| compound | symmetry | system | method | remark | result | experiment |
|---|---|---|---|---|---|---|
| cubic MoNaRb2Cl6(100) surface | Fm-3m | - | r2SCAN+U+rVV10 | - | surface energy 0.35 J/m² | - |
| tetragonal CuTiZr(001) surface | I4mm | - | r2SCAN | - | surface energy 1.77 J/m² | - |
| BeAl2O4 | Pnma | (210) surface | r2SCAN | - | surface energy 2.16 J/m² | - |
| rhombohedral UCuF6(01-12) surface | R-3 | - | r2SCAN+rVV10 | may be polar | surface energy 0.63 J/m² | - |
| monoclinic YSbO4 | P2_1/c | without spin polarization | r2SCAN+rVV10 | - | density 5.58 g/cm³; cohesive energy 5.61 eV/atom | - |
| pyrite-type zinc diselenide(210) surface | - | - | the study of adsorption in HSE06 (starting from r2SCAN's structures) | - | adsorption energy of CO by HSE06 -0.33 eV | - |
| tetragonal Cd8CrGe7P16 | I-4 | - | r2SCANh | - | formation energy -0.16 eV per atom | - |
| CuN3 | I41/amd | - | r2SCAN+rVV10 | no self-trapped carrier was found | hole self-trapping energy 0.00 eV | - |
| GdIrCu | Imma | - | r2SCAN+rVV10 | the magnetic order is undecided | largest atomic moment 7.09 μB; magnetisation 1.64 T; size of the spin polarisation at Fermi level 18 %; lead of parallel spins over the best other order 2 meV per magnetic atom | - |
| Ba3In2P4 | C2/c | - | HSE06 | - | computed band gap 1.82 eV | - |
| tetragonal Nb5Ge3(211) surface | - | - | r2SCAN | - | surface energy 2.27 J/m² | - |
| triclinic FeTe8S7O32 | P1 | - | r2SCAN | - | volume 15.3 Å³ per atom | - |
| triclinic HfCa4N4 | P-1 | face: (0 1 -1), atoms: as cut | a search for surface states (r2SCAN) | - | computed part of the gap that surface states fill 0.60 eV; computed reach of filled surface states into the gap 0.18 eV; computed reach of empty surface states into the gap 0.42 eV | - |
| orthorhombic Pr2NBr2Cl | Ibam | - | r2SCAN+rVV10 | - | formation energy -2.24 eV per atom | - |
| orthorhombic Zn3Pd2Ba | Cmcm | - | r2SCAN | - | density 7.59 g/cm³; energy above competing phases -5 meV/atom; cohesive energy 2.97 eV/atom; states at Fermi level 0.50 per eV per atom | - |
| RbKAg2 | Cmcm | - | r2SCAN+rVV10 | - | formation energy 0.10 eV per atom | - |
| monoclinic double perovskite strontium yttrium niobate | - | - | HSE06 | - | volume 14.0 Å³ per atom | volume 14.05 Å³/atom (293 K, diffraction) |
| orthorhombic silicon monosulfide | Cmc2_1 | - | r2SCAN+rVV10 | - | density 2.26 g/cm³; energy above competing phases 75 meV/atom; cohesive energy 4.43 eV/atom | SiS (phase not stated): density 1.85 g/cm³ |
| ScZr2N2 | Immm | - | r2SCAN | - | bulk modulus 162 GPa | - |
| tetragonal Sn2BeMgAs4 | I-4 | - | HSE06 with spin-orbit coupling | - | excess of the least direct gap over the band gap by HSE06 with spin-orbit coupling 0.00 eV; narrowing of HSE06's band gap by spin-orbit coupling 0.12 eV | - |
| pyrite-type platinum pernitride | - | Ni-for-Pt substitution | r2SCAN, against HSE06's band edges | - | defect's acceptor level, above the valence-band top 1.34 eV; defect's deepest level, from the nearer band edge 1.11 eV | - |
| monoclinic ThTl2Te3 | C2/m | - | r2SCAN+rVV10 | - | volume 36.9 Å³ per atom | - |
| BaMg11Zn12Se24 | Pm | - | HSEsol | - | computed band gap 2.76 eV | - |
| monoclinic PtLa2CaO6(10-2) surface | P2_1/c | - | r2SCAN+rVV10 | - | surface energy 1.78 J/m² | - |